First-principles data

PET-MAD-S 1.6+D3(BJ) (machine-learned potential) gives Ag2HfCl6 (R-3) (remark: without LO-TO splitting) a maximum zone-center phonon frequency (no LO-TO splitting) of 331 1/cm.
Measurements on RhBiSe (P213) at ambient pressure find a = 6.283 Å. Measurements on RhBiSe (pyrite type, P213) at ambient pressure find a density of 10.47 g/cm³ (298 K, ordered, X-ray density). HSE06 predicts that RhBiSe (P213) (at 3 GPa) has an a-axis lattice constant of 6.242 Å, a ρ of 10.67 g/cm³, a mean nearest-neighbor separation of 2.566 Å, a shortest bond length from Se to its first coordination sphere of 2.517 Å, a longest center-to-vertex distance in the Se coordination polyhedron of 2.713 Å and a volume strain ε_V of -2.373 %.
PBEsol gives WFeB2 (Pnma) a V/N of 9.1 Å³/atom.
PBEsol predicts that AuAg4CuSn4 (Pm) (+1% isotropic strain within the (100) plane) has a computed VBM–CBM gap of 0.00 eV.
WC+SOC gives LaRe2B2 (I4/mmm) a computed VBM–CBM gap of 0.00 eV.
In the lab, unstrained CuAlTe2 (I-42d) shows a band gap of 2.06 eV. B3LYP predicts that CuAlTe2 (I-42d) (+3% biaxial strain in the (001) plane, other dimensions held) has a computed direct gap E_g,dir of 2.204 eV.
HSE06 gives CdHgZn2S4 (P1) a formation energy per atom of -0.69 eV/atom.
MACE-MPA-0 (machine-learned potential) gives BaLa2O4 (Fd-3m) a V/N of 21.0 Å³/atom.
r2SCAN+D3(BJ) predicts that Ta2Te3 (C2/m) has a shortest bond length from Te to its first coordination sphere of 2.774 Å and a longest center-to-vertex distance in the Te coordination polyhedron of 2.890 Å.
PET-OMAD-S (machine-learned potential) gives Ir4Rh4Zn4MgAl3 (P-42m) a V/N of 13.4 Å³/atom.
r²SCAN predicts that Pb3CdSnTe5 (R3m) (+1.6% isotropic strain within the (0001) plane) has a hole conductivity effective mass (directional harmonic mean) of 0.201 mₑ, a strain-induced change in total energy of 3.306 meV/atom and an average in-plane stress (tensile positive) of 1.014 GPa.
HSE06 gives Ti3HfO (Pm-3m) (remark: without LO-TO splitting) a maximum zone-center phonon frequency (no LO-TO splitting) of 490 1/cm.
PBEsol gives SrMgCoGa2 (P4/mmm) (FM) (remark: doubtful: the average over energy may be far from the value at the Fermi level itself, and can even change the other way) an electronic DOS in a window of about ±0.4 eV centered on the Fermi energy of 0.587 states/eV per atom.
SevenNet-0 (machine-learned potential) gives SrLaVO4 (Fmm2) a V/N of 14.0 Å³/atom.
PBEsol predicts that ordered Sc0.5Al0.5N (C2/m) (at the lattice parameters of GaAlN2) has a lowest Γ-point phonon frequency excluding acoustic modes (imaginary reported as negative) of 275.6 1/cm, an average electronic part of the relative permittivity of 8.267 and a long-wavelength refractive index n_∞ averaged over polarisation directions of 2.875.
PBEsol+DMFT gives K2VFCl4 (P4/mmm) a highest long-lived on-site d-electron moment in the paramagnetic (PM) phase of 2.010 μB and a maximum short-time (τ = 0) d-shell moment of 2.195 μB.